Simulation summary

TaNb2 (Cmmm), (010) surface, 20.8 Å film by DFT-HSE06 → calculated band gap E$_g$ 0.00 eV
MnIr5 (Cmmm), (010) surface, 22.7 Å film by DFT-HSE06 → calculated band gap E$_g$ 0.00 eV
CaLa$_2$Ir, slab model of the (11$\bar{2}$0) surface, around 8 Å in thickness, indices relative to the ordered structure's axes by DFT-PBEsol → calculated band gap E$_g$ 0.00 eV
Y$_2$MnFe$_3$Ge$_4$ (C222) by PBEsol+DMFT → calculated band gap E$_g$ 0.00 eV
Cr2Ag2SbS6 (C2/m) by DFT-HSE06 → calculated band gap E$_g$ 0.64 eV
MgZn$_2$Se$_3$ (P3m1) by HSE06@PBE → calculated band gap E$_g$ 2.53 eV
LaRuIrP$_2$ (P4/nmm) by DFT-HSE06 → calculated band gap E$_g$ 0.00 eV
ordered Al$_2$Te$_{1.5}$S$_{1.5}$ (Cm) by r2SCAN+D4 → calculated band gap E$_g$ 2.81 eV
(100) YbAg$_2$Si$_2$ surface (I4/mmm), 4.1 Å thick layer by DFT-HSE06 → calculated band gap E$_g$ 0.00 eV
Cr$_4$Ru, slab model of the (100) surface, slab thickness ca. 10 Å, Miller indices {210} referred to the underlying cubic lattice by DFT-HSE06 → calculated band gap E$_g$ 0.00 eV
(11$\bar{2}$0) MgTi$_2$C surface (R$\bar{3}$m), 9.2 Å thick layer by r2SCAN+D3(BJ) → calculated band gap E$_g$ 0.00 eV
Ag4Zn3 (I4/mmm), (100) surface, 7.6 Å film by HISS → calculated band gap E$_g$ 0.00 eV
RbSrCl3 (Pnma) by HISS → calculated band gap E$_g$ 7.36 eV
Gd$_3$Ni$_3$Al$_2$Ga (Amm2) by WC → calculated band gap E$_g$ 0.00 eV
KNO$_2$ (P2$_1$/c) by DFT-HSE06 → calculated band gap E$_g$ 4.62 eV
(001) TlCl surface (Fm$\bar{3}$m), 12.7 Å thick layer by DFT-HSE06 → calculated band gap E$_g$ 3.92 eV [experiment: bulk TlCl (Pm-3m): band gap = 3.2 eV (single crystal, luminescence excitation spectra)]
HfNb$_5$Pd$_4$Al$_6$ (Amm2) by HSE12s → calculated band gap E$_g$ 0.00 eV
ordered FrBr$_{0.8}$I$_{0.2}$ (Immm) by DFT-r2SCAN → calculated band gap E$_g$ 3.98 eV
Ti$_4$Co$_3$IrRh$_4$ (P2/c) by DFT-PBEsol → calculated band gap E$_g$ 0.00 eV
Ca$_2$PtP, slab model of the (010) surface, around 9 Å in thickness, indices relative to the ordered structure's axes by DFT (LDA) → calculated band gap E$_g$ 0.00 eV
(100) RuZn$_3$ surface (I4/mmm), 7.4 Å thick layer by DFT (LDA) → calculated band gap E$_g$ 0.00 eV
CdZnHg$_2$Se$_3$Te (Cm) by DFT (LDA) → calculated band gap E$_g$ 0.00 eV
HfTaWSn (Pm) by DFT-PBEsol → calculated band gap E$_g$ 0.00 eV
(10$\bar{1}$0) NiZn$_2$Al$_6$ surface (P$\bar{6}$2m), 17.9 Å thick layer by MGGAC → calculated band gap E$_g$ 0.00 eV